Computed values

Compound, Symmetry, Case, Method, Remark, Result, experimental value
TaVO5, #31, -, SCAN, -, heat of formation -2.78 eV atom⁻¹, -
BeCo2Ge, Fm-3m, -, RPBE, -, N(E) within ~0.2 eV of EF 0.533 states/eV per atom; average Fermi velocity 2.710 10⁵ m/s, -
Li4RhH4, I4/m, -, rSCAN, -, computed band gap Eg 0.00 eV, -
w-boron nitride, -, "ε_[11-20] = -2%, uniaxial", GGA-PBEsol, without LO-TO splitting, maximum zone-center phonon frequency (no LO-TO splitting) 1129 1/cm, "unstrained BN (hexagonal, AA' stacking, P63/mmc): highest zone-centre phonon 1366 cm⁻¹ (Raman spectroscopy)"
rhombohedral tungsten disulfide, -, -, LDA, doubtful: it includes the strain energy of another functional's geometry, heat of formation -0.99 eV atom⁻¹, WS2 (P63/mmc): formation enthalpy -259.4 kJ/mol (thermochemical tables)
Ge2Si, #119, "(001) biaxial strain, ε = +1%", r²SCAN, -, (001) out-of-plane strain -0.688 %, -
Hg2TeS, R-3m, -, HSE, -, computed band gap Eg 0.00 eV, -
Sn3SiO8, #156, -, r²SCAN, doubtful: it includes the strain energy of another functional's geometry, heat of formation -1.74 eV atom⁻¹, -
Sn3C2Ge, #156, -, rev-vdW-DF2, -, N(E) within ~0.4 eV of EF 0.200 states/eV per atom, -
Cs2KCoO3, P21/c, -, r²SCAN, -, maximum site-projected spin moment 2.860 Bohr magnetons, -
Co3Ni2Ge2Si3, Cmmm, -, LDA, -, magnetic moment 0.06 μ_B/atom, -
Y2CdS4 thiospinel, -, "(001) biaxial strain, ε = +0.5%", r²SCAN+D3(BJ), -, computed lowest direct band-gap energy E_dir 1.568 eV, -
SnGeO2, #129, +1.5% biaxial (001) strain at constant perpendicular cell length, rVV10, -, softest optical mode frequency at q = 0 (negative if unstable) -109.5 1/cm, -
GeSc2Se2Te2, #44, "(001) biaxial strain, ε = -1%", r²SCANh, -, computed band gap Eg 0.93 eV, -
MnNiSb6, C2/m, -, PET-OMat-S (machine-learned potential), without LO-TO splitting, maximum zone-center phonon frequency (no LO-TO splitting) 270 1/cm, -
anti-CdCl2-type cesium oxide, -, P = 0.5 GPa, r²SCAN, -, mean atomic volume 32.7 Å³ per atom, Cs2O (R-3m) at ambient pressure: volume 33.10 Å³/atom (diffraction)